DFT results

crystal	symmetry	system	theory	remark	result	experimental value
Cs5Nb2S4Cl9	Immm	I substituting for Cl (site 2 of 3), 1 in 18	GW (G₀W₀@r²SCAN)	-	calculated largest energy gap near the Fermi level 3.677 eV; calculated gap between the highest occupied and lowest unoccupied levels 3.677 eV	-
Mg2RhAl3	P63/mmc, hexagonal	neutral Mg vacancy, periodic cell with 36 atoms	r2SCAN	-	density of states N(E) averaged over approximately EF ± 0.4 eV 0.396 states/eV per atom	-
Ba2SnBi2 (100) surface	P4/mbm, tetragonal	t_film = 12.6 Å	HSE06	-	calculated Eg 0.0 eV	-
CaIrIn4	Pmma	-	r2SCAN	-	volume 23 Å3/atom	-
orthorhombic SiAs2	Pbam	-	PET-OMat-S+D3(BJ) (machine-learned potential)	-	volume 22 Å3/atom	SiAs2 (Pa-3): volume = 18.21 Å³/atom (diffraction)
bromine chloride (BrCl)	Cmcm, orthorhombic	-	PET-MAD-S 1.6+D3(BJ) (machine-learned potential)	-	K0 12 GPa	-
Hf3IrAl3Si2	P-62m	(10-10) surface, 11.3 Å film	HSE06	-	workfunction 3.6 eV	-
Pd4BiP	Cm	-	PBEsol	-	formation energy from the elements -0.3 eV per atom	-
CdZn2Te3	Cmc21, orthorhombic	-	bond-order (force field)	-	lowest zone-center optical phonon frequency (negative if imaginary) 54.02 cm-1	-
SrCaAg (100) surface	I4mm, tetragonal	t_film = 3.8 Å	EV93	doubtful: the cells may differ in a second way, such as a distortion that only some of them made, so their differences needn't come from the stated change	density of states N(E) averaged over approximately EF ± 0.2 eV 0.473 states/eV per atom	-
ScPd2Pb	Fm-3m	-	r2SCAN	-	formation energy from the elements -0.7 eV per atom	-
Fe5B2Si	Fmmm, orthorhombic	Pd atom occupying a Fe lattice site (4-fold site), substituted fraction x = 1/20	PBEsol	-	length of lattice vector a 7.744 Å; unit-cell edge length b 7.748 Å; cell length c 10.14 Å; mean dopant–neighbour distance over the 4 closest atoms 2.229 Å; relative variation of the volume per atom 1.757 %	-
CaAu4Cd2 (100) surface	I4/mmm, tetragonal	t_film = 7.1 Å	PBEsol	doubtful	density of states N(E) averaged over approximately EF ± 0.2 eV 0.382 states/eV per atom	-
Ba2Ag	P31m, trigonal	neutral Ag vacancy (site 1 of 2), periodic cell with 27 atoms	LDA	-	density of states N(E) averaged over approximately EF ± 0.4 eV 1.104 states/eV per atom	-
CaMgCu2P2	P-3m1	-	r2SCAN	-	density of states N(E) averaged over approximately EF ± 0.4 eV 0.081 states/eV per atom	-
Ti4C3O	R-3m, rhombohedral	-	AM05	-	density of states N(E) averaged over approximately EF ± 0.4 eV 0.400 states/eV per atom	-
CoCu3	P-6m2	-	r2SCAN	-	net magnetic moment μ 0.5 Bohr magnetons per atom	-
cesium lead tribromide (CsPbBr3)	Cmcm, orthorhombic	-	HISS+SOC	-	calculated smallest valence-to-conduction band gap at the same k-point 3.177 eV	-
La2Ir3CuP4	P-4m2, tetragonal	neutral B interstitial defect, periodic cell with 30 atoms	v2-sregTM	-	density of states N(E) averaged over approximately EF ± 0.4 eV 0.351 states/eV per atom	-
Zr2Ir2CoNiAl2	P-4m2, tetragonal	neutral Co vacancy, 32-atom supercell, referenced to the pure elements	PBEsol	-	ΔEf 0.2 eV	-
TiWSi (100) surface	Pnma, orthorhombic	t_film = 10.0 Å	HSE06	-	density of states N(E) averaged over approximately EF ± 0.2 eV 0.481 states/eV per atom	-
MgTi2Rh3	P4/mmm	-	r²SCAN+SOC	-	density of states N(E) averaged over approximately EF ± 0.4 eV 0.737 states/eV per atom	-
ordered HgSe0.2Te0.8	Cm, monoclinic	Cd atom occupying a Hg lattice site (site 5 of 5), substituted fraction x = 1/15	PET-OMat-S+D3(BJ) (machine-learned potential)	-	energy of substitution -0.5 eV	-
YInSe3	R3c, rhombohedral	neutral Se vacancy, periodic cell with 30 atoms	HSE06	-	avg. 1NN radial relaxation around the defect (+ outward, − inward) -0.079 Å; greatest distance moved by any host atom 0.949 Å	-